DFT results

## high quartz (silicon dioxide)
WC results
volume: 14.0 Å³ per atom
observed: volume 13.23 Å³/atom (diffraction)

## rhombohedral SrMgS2 [R-3m]
DFT (PBE) results
bulk modulus: 59 GPa

## rhombohedral InAgBr2 [R3m]
PET-MAD-S 1.6 (machine-learned potential) results
formation energy: -0.60 eV per atom

## cubic SnF2 (tin(II) fluoride) [Fm-3m], keeping the PbF2 lattice
DFT (LDA) results
lowest optical phonon at the zone centre (negative if imaginary): -57.21 cm⁻¹
mean electronic relative permittivity: 3.854
long-wavelength refractive index (mean over directions): 1.963
birefringence (extraordinary less ordinary index): 0.000

## monoclinic ordered Ga0.75Al0.25P0.25As0.75 [Cm], (010) plane strained biaxially by +2.4%, remaining dimensions unchanged
GLLB-SC results
mean electron effective mass: 0.07 electron masses

## InNbS3, ultrathin sheet, isotropic in-plane strain of +0.75%
DFT (LDA) results
energy relative to the unstrained cell: 0.694 meV/atom
mean in-plane stress, positive in tension: 0.825 N/m

## Na4Mn7CoO16 [P2/m]
PBE+U results
largest spin moment on one atom: 3.950 μB

## hexagonal vanadium disilicide, ε_[11-20] = -4.5%, uniaxial
rev-vdW-DF2 results
density of states within about 0.2 eV of the Fermi level: 0.586 states/eV per atom

## rhombohedral NiTe (nickel monotelluride) [R-3m]
PBE+D3(BJ) results
density of states within about 0.2 eV of the Fermi level: 0.558 states/eV per atom
mean Fermi velocity: 6.220 10⁵ m/s

## SbTaO4 [Pmn21]
SevenNet-l3i5 (machine-learned potential) results
remark: without LO-TO splitting
highest zone-center phonon frequency: 727 cm⁻¹

## rhombohedral molybdenum(IV) sulfide, biaxially strained by +2.25% in the (0001) plane
GFN1-xTB (tight binding) results
remark: doubtful: it relaxed to a cell whose proportions differ from the given one's by over 8%
lowest optical phonon at the zone centre (negative if imaginary): 229.2 cm⁻¹

## RbTlF4 [P4/mbm]
DFT (PBE) results
formation energy: -2.15 eV per atom

## wurtzite aluminium nitride, +2.25% [0001]/[1-100] shear strain
hybrid DFT (HSE06) results
calculated smallest direct gap: 5.678 eV
observed: unstrained AlN (adamantine, P63mc): band gap 6.2 eV (300 K)

## trigonal ordered SbTe0.5Se0.5 [P3m1]
rVV10 results
volume: 31.4 Å³ per atom

## rutile-type ruthenium oxide, P = 6 GPa
WC results
density of states within about 0.2 eV of the Fermi level: 0.529 states/eV per atom

## HfTaC2 [P4/mmm]
DFT (r2SCAN) results
density of states within about 0.2 eV of the Fermi level: 0.250 states/eV per atom
mean Fermi velocity: 8.594 10⁵ m/s

## Ge3Si [C2/m], +1.6% biaxial strain in the (100) plane, other dimensions held
DFT (PBEsol) results
energy relative to the unstrained cell: 6.481 meV/atom
mean in-plane stress, positive in tension: 2.856 GPa

## NaYF4 [R-3m]
DFT (PBE) results
shear modulus (Hill average): 29.94 GPa
Young's modulus (Hill average): 74.80 GPa
elastic constant C11: 118.6 GPa
elastic constant C12: 42.90 GPa
elastic constant C13: 23.10 GPa

## Mg2CdZnO4 [P4/mmm], -3% biaxial strain in the (001) plane
DFT (PBEsol) results
lowest optical phonon at the zone centre (negative if imaginary): -67.32 cm⁻¹

## monoclinic Sc2AlGaSiO8 [Cm]
DFT (r2SCAN) results
remark: doubtful: it includes the strain energy of another functional's geometry
formation energy: -3.01 eV per atom

## K3CrF7 [P4/mbm], spins ferromagnetic
DFT (PBEsol) results
net magnetic moment: 0.18 μB per atom

## BiSbS3 [Cm]
DFT (LDA) results
remark: doubtful: it includes the strain energy of another functional's geometry
formation energy: -0.37 eV per atom

## PdCoSi4 [P4/mmm]
DFT (PBE) results
density of states within about 0.2 eV of the Fermi level: 0.234 states/eV per atom

## monoclinic Pb3ZrTi2O9 [Pm]
DFT (PBEsol) results
shortest distance from Ti to its first shell of neighbours: 1.752 Å
longest distance from Ti to its first shell of neighbours: 2.243 Å

## tetragonal ordered Sn0.25Si0.25Ge0.5 [I-42d], (001) plane strained biaxially by -3%, remaining dimensions unchanged
DFT (PBE) results
energy relative to the unstrained cell: 21.38 meV/atom
mean in-plane stress, positive in tension: -4.760 GPa

## cubic Ti3NbC4 [P-43m], ε_[110] = -2%, uniaxial
DFT (LDA) results
density of states within about 0.2 eV of the Fermi level: 0.407 states/eV per atom
energy relative to the unstrained cell: 2.480 meV/atom
uniaxial stress, positive in tension: -3.275 GPa

## tetragonal ordered CuIn0.5Al0.5Te2 [I-4]
SevenNet-l3i5+D3(BJ) (machine-learned potential) results
shear modulus (Hill average): 19.15 GPa
Young's modulus (Hill average): 51.43 GPa
elastic constant C11: 70.76 GPa
elastic constant C12: 48.02 GPa
elastic constant C13: 46.63 GPa
elastic constant C33: 66.22 GPa

## hexagonal MgFe6Ga6 [P6/mmm]
DFT (LDA) results
density of states within about 0.4 eV of the Fermi level: 0.557 states/eV per atom
spin polarisation near the Fermi level: -31.74 %
largest spin moment on one atom: 1.856 μB

## triclinic ordered AgGaSe0.5S1.5 [P1], biaxially strained by -1.2% in the (001) plane
DFT (PBEsol) results
volume: 21.4 Å³ per atom

## HfSe2 (hafnium(IV) selenide), ultrathin sheet
DFT (PBE) results
calculated band gap: 0.63 eV

## rhombohedral Sb2Te3 (antimony tritelluride) [R-3m], biaxially strained by -3% in the (0001) plane
DFT (LDA) results
volume: 30.5 Å³ per atom
observed: unstrained Sb2Te3 (R-3m): volume 31.97 Å³/atom (302 K, diffraction)

## AlB3N4 [Imm2], at 6 GPa
PBE+D3(BJ) results
remark: doubtful
hole mass (harmonic mean over directions): 1.111 m_e